Formula & Space group & Case & Method & Remark & Theoretical band gap [eV] & experiment \\
\hline
ordered ZnSe$_{0.5}$Te$_{0.5}$ & R3m, No. 160 & (0001) biaxial strain, ε$_∥$ = -3%, ε$_⊥$ = 0 & HSE06@PBE & - & 1.35 & unstrained ZnSe0.5Te0.5 (alloy, F-43m): band gap 2.3 eV \\
WVSe$_4$ & - & isolated sheet & DFT (PBE) & - & 0.00 & - \\
PbZn2PSb & P4mm & at 2 GPa & revTPSS & - & 0.00 & - \\
Ga$_2$AlN$_3$ & P3m1, No. 156 & (11$\bar{2}$0) biaxial strain, ε = +2% & HSE06@PBE & - & 3.37 & Ga2AlN3 (alloy, P63mc): band gap 4.09 eV (film, photoluminescence peak) \\
HfSiO$_4$ & Cmmm, No. 65 & - & DFT-LDA & - & 1.69 & HfSiO4 (amorphous): band gap 6.0 eV \\
HfVAlC & P-6m2 & P3m1 order with 0% unlike pairs & vdW-DF-cx & - & 0.00 & - \\
MgGeSn$_2$N$_4$ & C2, No. 5 & - & HSE06@PBE & - & 1.50 & - \\
SrZn$_2$P$_2$ & P$\bar{3}$m1, No. 164 & - & HSE06@PBE & - & 1.51 & band gap 1.7 eV (powder, diffuse reflectance) \\
Ti$_2$InC & P6$_3$/mmc, No. 194 & - & DFT-LDA & - & 0.00 & band gap 0 eV (a metal, no gap) \\
ordered Ga$_{0.75}$Al$_{0.25}$N & Cm, No. 8 & ordered Cm structure with 42% unlike-atom pairs & DFT (PBE) & - & 2.07 & Ga0.75Al0.25N (alloy): optical gap 4.2 eV (film, nanostructure, 10 K, approximate absorption edge, waveguide layer in GaN quantum dot heterostructure, photoluminescence excitation) \\
Rb2MoO4 & C2/m & - & PBEsol0 & - & 6.67 & - \\
Zn$_4$WO$_7$ & F$\bar{4}$3m, No. 216 & - & HSE06@PBE & - & 4.70 & - \\
BaS$_3$ & P$\bar{4}$2$_1$m, No. 113 & - & DFT (PBEsol) & - & 1.32 & BaS3 (P-421m): band gap 2.51 eV (nanostructure, diffuse reflectance) \\
MnFe$_2$Ga & I4/mmm, No. 139 & (001) biaxial strain, ε = +1.5% & WC & - & 0.00 & - \\
ordered Ta$_{0.5}$Nb$_{0.5}$S$_{0.5}$Se$_{1.5}$ & P3m1, No. 156 & (0001) biaxial strain, ε$_∥$ = +3%, ε$_⊥$ = 0 & PBE+D3(BJ) & - & 0.00 & - \\
ordered Sn$_{0.5}$Si$_{2.5}$N$_4$ & Pm, No. 6 & same cell size and shape as GeSi$_5$N$_8$ & SCAN & - & 3.68 & - \\
RbSrLaTeO$_6$ & F$\bar{4}$3m, No. 216 & - & GW (G0W0 from PBE) & - & 5.07 & - \\
SnCdO2 & P4mm & at 1.5 GPa & HSE06@PBE & - & 0.96 & - \\
orthorhombic Cu$_2$GeSe$_3$ & Imm2, No. 44 & (001) biaxial strain, ε = +1% & DFT (PBEsol) & - & 0.00 & unstrained Cu2GeSe3 (Imm2): band gap 0.78 eV \\
Li$_3$SbO$_4$ & P$\bar{4}$3m, No. 215 & - & PBEsol+D3(BJ) & - & 3.32 & - \\
CdMnTe$_2$ & Cm, No. 8 & (001) biaxial strain, ε$_∥$ = +1.5%, ε$_⊥$ = 0 & mBJ & doubtful: the run may have ended in a false, metastable or unconverged electronic or spin state & 1.67 & unstrained CdMnTe2 (alloy, F-43m): band gap 2.1 eV (293 K, optical absorption edge) \\
InGa5P5As & P3m1 & -1% uniaxial strain along [0001] & HSE06@PBE & - & 1.56 & - \\
ScI3 & P-31m & - & HSE06 hybrid DFT & - & 2.96 & - \\
Ni2In-type FeNiGe & - & (11$\bar{2}$0) biaxial strain, ε = +2.4% & LDA (VWN) & - & 0.00 & - \\